- wurtzite AlN (space group P63mc, No. 186), -0.8% (10-10) biaxial strain: HSEsol calculated Eg^dir 5.874 eV; vs observed: unstrained AlN (adamantine, P63mc): band gap = 6.2 eV (300 K)
- orthorhombic CuBiH4 (space group Cmmm, No. 65): DFT (LDA) mean atomic volume 11 Å³/atom
- Ag2Cu3Al3 (space group C2/m): vdW-DF-cx mean atomic volume 14 Å³/atom
- HfSiO4 (space group F-43m): PBEsol+U mean atomic volume 23 Å³/atom; vs observed: HfSiO4 (I41/amd): volume = 10.73 Å³/atom (diffraction)
- InTe, two-dimensional crystal: DFT (LDA) electron affinity χ 4.0 eV
- orthorhombic Y2ScAlN4 (space group Pmm2, No. 25): DFT-PBE a 3.678 Å, unit-cell parameter b 4.754 Å, lattice constant c 6.651 Å, mass density 4.366 g/cm3, mean distance to the closest neighbouring atom 2.103 Å
- monoclinic WMoS2Se2 (space group Pm, No. 6), -1.5% (001) biaxial strain: r2SCAN+D3(BJ) longest W–X distance (X = first-shell neighbor) 2.517 Å, perpendicular strain ε⊥ along the (001) normal 0.850 %
- Sb2Te3 (space group R-3m): r2SCAN+rVV10 mean atomic volume 33 Å³/atom; vs observed: volume = 31.24 Å³/atom (diffraction)
- CdBrI (space group P-4m2): DFT (LDA) Voigt–Reuss–Hill shear modulus 6.71 GPa, polycrystalline Young's modulus (Hill) 18.31 GPa, elastic constant C11 41.78 GPa, elastic constant C12 12.25 GPa, elastic constant C13 19.32 GPa
- rhombohedral ScBi2AlO6 (space group R3, No. 146): MACE-MPA-0 (machine-learned potential) (remark: doubtful: it relaxed to a cell whose proportions differ from the given one's by over 8%) mean atomic volume 18 Å³/atom
- rhombohedral LiNbF3 (space group R-3, No. 148): LDA+U (remark: doubtful: the gap is so narrow that the bands may be crossed or inverted) calculated bandgap 0.1 eV
- rocksalt LaSb, -1% (001) biaxial strain: DFT-PBEsol ⟨vF⟩ 5.158 10⁵ m/s, strain energy 3.697 meV per atom, ⟨σ∥⟩ (tension positive) -1.660 GPa
- tetragonal GaSb2PAs2 (space group I-4m2, No. 119): PET-MAD-S 1.6 (machine-learned potential) (remark: without LO-TO splitting) top zone-centre optical mode 231 cm-1
- monoclinic HgZn4S3Se2 (space group Cm, No. 8): Stillinger-Weber (force field) Voigt–Reuss–Hill shear modulus 27.95 GPa, polycrystalline Young's modulus (Hill) 74.83 GPa, νH 0.339, polycrystalline P-wave velocity 4.598 km s⁻¹, speed of sound (shear waves, polycrystal) 2.272 km s⁻¹, Debye temperature (elastic) 271.1 K
- tetragonal Pb2BiNbO6 (space group P4/mmm, No. 123): AM05 DOS within ~0.2 eV of EF 0.189 states/eV per atom
- cubic C (space group Fd-3m, No. 227): MACE-MPA-0 (machine-learned potential) (remark: without LO-TO splitting) top zone-centre optical mode 1161 cm-1; vs observed: highest zone-centre phonon = 1332 cm⁻¹ (diamond, single crystal, Raman)
- rhombohedral NaLiTaNbO6 (space group R3, No. 146): DFT (LDA) bulk elastic modulus 123 GPa
- alpha-quartz SiO2 (space group P3221): MACE-MPA-0 (machine-learned potential) ΔE relative to P63/mmc -2.25 meV per atom
- trigonal HfRuN2 (space group P3m1, No. 156), keeping the HfNbN2 lattice: DFT-PBEsol (remark: doubtful: the cells may differ in a second way, such as a distortion that only some of them made, so their differences needn't come from the stated change) DOS within ~0.2 eV of EF 0.223 states/eV per atom
- CaF2-type CoSi2: DFT (LDA) DOS within ~0.2 eV of EF 0.330 states/eV per atom, ⟨vF⟩ 7.756 10⁵ m/s, Voigt–Reuss–Hill shear modulus 76.75 GPa, polycrystalline Young's modulus (Hill) 204.4 GPa, elastic constant C11 274.5 GPa, elastic constant C12 166.6 GPa; vs observed: Young's modulus = 160 GPa, C11 = 225 GPa (single crystal, 298 K, ultrasonic), C12 = 138 GPa (single crystal, 298 K, ultrasonic)
- Au2Zn (space group Fd-3m): DFT (LDA) lowest zone-center optical phonon frequency (negative if imaginary) -74.84 cm-1
- orthorhombic Ag2Bi2SO3 (space group Imm2, No. 44), keeping the Na2Bi2SO3 lattice: r2SCAN+D3(BJ) calculated bandgap 0.9 eV
- cubic NiCu (space group Pm-3m, No. 221): RPBE (remark: doubtful: it includes the strain energy of another functional's geometry) energy relative to the CuPt-type phase 70.64 meV per atom
- Ge7Sn (space group P3m1): DFT-PBE (remark: without LO-TO splitting) top zone-centre optical mode 264 cm-1; vs observed: Ge0.875Sn0.125 (alloy, diamond cubic, biaxially strained, Fd-3m): highest zone-centre phonon = 291.1 cm⁻¹ (film, 300 K, Raman spectroscopy)